Compound & Symmetry & Case & Functional & Remark & Result & observed \\
\hline
GaAsS₄ & I4̄, tetragonal & external pressure of 4.5 GPa & HSE06 & - & calculated min. direct gap 3.045 eV & - \\
Cu$_3$Al & R$\bar{3}$m & - & r2SCAN & - & phonon-induced electrical resistivity parallel to the basal plane at 300 K 5.045 micro-ohm cm; c-axis resistivity due to electron-phonon scattering at 300 K 4.151 micro-ohm cm; electron-phonon mass enhancement parameter λ 0.213; 300 K electron mean free path 22.57 nm & - \\
BaMnGe & P4/nmm & ε$_{biax}$ = -3% in the (100) plane & TM & - & magnetic moment 1.21 μ_B/atom & - \\
K$_2$YScTe$_4$ & P2/m & - & PBEsol+D3(BJ)-ATM & doubtful & CBM effective mass 0.48 m_0 & - \\
strontium aluminate & Pnma & at 5 gigapascals & r2SCAN & - & volume 9.9 Å^3/atom & SrAl2O4 (P21) at ambient pressure: volume = 13.71 Å³/atom (diffraction) \\
MgZrRu$_4$ & F$\bar{4}$3m & - & MACE-MPA-0 (machine-learned potential) & without LO-TO splitting & highest Γ-point phonon frequency 235 cm-1 & - \\
Cs$_3$RbCu$_2$As$_2$ & Pm & - & vdW-DF3-opt1 & - & CBM effective mass 0.39 m_0 & - \\
In$_2$Al$_5$N$_4$As$_3$ & R3m & - & MACE-MPA-0 (machine-learned potential) & doubtful: it relaxed to a cell whose proportions differ from the given one's by over 8%; without LO-TO splitting & highest Γ-point phonon frequency 673 cm-1 & - \\
CaLa2SnN & P4/mmm & - & PET-MAD-S 1.6 (machine-learned potential) & - & incompressibility 73 GPa & - \\
AuCu & P$\bar{6}$m2 & - & LDA & - & N(E) within ~0.2 eV of E$_F$ 0.293 states/eV per atom; mean carrier speed at the Fermi energy 11.27 10⁵ m/s & - \\
Ba$_2$Ca$_2$SiGeSe$_8$ & Pm & - & GAM & - & harmonic average of the effective mass of holes over crystal directions 0.711 m_0 & - \\
AlBN$_2$ & Cm & (010)-plane biaxial strain: +1%, cell clamped out of plane & SCAN+rVV10 & - & energy relative to the unstrained structure 2.586 meV per atom; average in-plane normal stress (+ tensile, − compressive) 5.352 GPa & - \\
CoNi$_5$ & P4/mmm & +1.6% strain along [110], no Poisson relaxation & mBEEF & - & N(E) within ~0.2 eV of E$_F$ 1.021 states/eV per atom; spin polarization P close to the Fermi level -74.15 %; largest atomic spin magnetic moment 1.964 Bohr magnetons & - \\
W2Se3Te & P3m1 & +1.5% biaxial strain in the (0001) plane & rVV10 & - & volume 23.1 Å^3/atom & - \\
LuCuSi & P6$_3$mc & ε$_{biax}$ = +3% in the (0001) plane & r2SCAN & - & volume 17.5 Å^3/atom & unstrained LuCuSi (P63/mmc): volume = 17.33 Å³/atom (diffraction) \\
Sc2In2AlN5 & R3m & on the lattice of Sc2Ga2AlN5 & HSE06 & - & calculated min. direct gap 3.840 eV & - \\
CsNaTa2O6 & Fm-3m & - & HSE06 & - & calculated E$_{gap}$ 3.43 eV & - \\
Ca2RhN2 & I4/mmm & - & r2SCAN & - & phonon-induced electrical resistivity parallel to the basal plane at 300 K 52.41 micro-ohm cm; c-axis resistivity due to electron-phonon scattering at 300 K 26.62 micro-ohm cm; electron-phonon mass enhancement parameter λ 0.362; 300 K electron mean free path 5.824 nm & - \\
fcc copper & - & under uniaxial strain of +2% in the [110] direction & r2SCAN & - & bulk resistivity at room temperature 1.7 micro-ohm cm & unstrained Cu (Fm-3m): resistivity = 1.678 μΩ cm (polycrystal, 293 K, handbook value) \\
copper indium telluride & I$\bar{4}$2d & - & PBEsol & without LO-TO splitting & highest Γ-point phonon frequency 180 cm-1 & - \\
tin(IV) sulfide & Pbca & with the lattice vectors of ZrS$_2$ & r2SCAN & without LO-TO splitting & highest Γ-point phonon frequency 369 cm-1 & unstrained SnS2 (P-3m1): highest zone-centre phonon = 339 cm⁻¹ (single crystal, room-temperature far-infrared reflectivity) \\
Ni$_2$CuIn & P4/mmm & - & PET-OMat-S (machine-learned potential) & - & G$_H$ 62.18 GPa; E$_{VRH}$ 162.7 GPa; elastic stiffness c11 206.8 GPa; elastic stiffness c12 97.46 GPa; elastic stiffness c13 119.8 GPa; elastic stiffness c33 186.7 GPa & - \\
Sr2ScSbO6 & R-3 & - & HSE06 & - & calculated E$_{gap}$ 5.83 eV & - \\
AgZr$_4$InC$_2$ & P$\bar{6}$m2 & - & r2SCAN & - & ΔH$_f$ -0.70 eV/atom & - \\